Compound, Symmetry, Method, Remark, Result, measured
rocksalt lithium chloride, -, optB88-vdW, -, isotropic shear modulus 23.6 GPa; E (polycrystalline average) 57.9 GPa; ν (polycrystalline) 0.226; c11 61.5 GPa; c12 22.1 GPa; c13 22.1 GPa, "shear modulus 19.26 GPa (rock salt, 295 K, Hill average of single-crystal constants, ultrasonic pulse), Young's modulus 47.97 GPa (NaCl structure, polycrystal, 298 K, Voigt-Reuss-Hill average of single-crystal constants, from single-crystal elastic constants), Poisson's ratio 0.217 (rock salt, 300 K, Hill average of single-crystal constants, ultrasonic pulse), C11 49.4 GPa (single crystal, 300 K), C12 22.8 GPa (single crystal, 300 K)"
Ba4B11O20F, Cmc2_1, r2SCAN, -, unit-cell parameter a 18.841 Å; unit cell dimension b 10.727 Å; c 8.648 Å, "a = 18.811, b = 10.715, c = 8.603 Å (296 K, diffraction, on the paper's own axes)"
trinickel tellurate (Ni3TeO6), R3, rVV10, -, calculated energy band gap 0.2 eV, "band gap 2.6 eV (single crystal, optical transmittance)"
Li2GeO3, Cmc21, r2SCANh, the highest of several in any direction, νLO(Γ) 919 cm⁻¹, -
rocksalt vanadium(II) oxide, Fm-3m, BLYP, -, calculated min. direct gap 0.91 eV, -
Ce3Ga3Ge2O10S3, P-62c, PBE+D3, -, volume per atom 16 Å³/atom, -
potassium metasilicate (K2SiO3), P2_1/c, LDA, -, formation energy per atom -2.6 eV/atom, "K2SiO3 (phase not stated): formation enthalpy -357.1 kcal/mol (single crystal, 298 K)"
Li2Pd3B, P4_332, rev-vdW-DF2, -, volume per atom 13 Å³/atom, volume 12.83 Å³/atom (diffraction)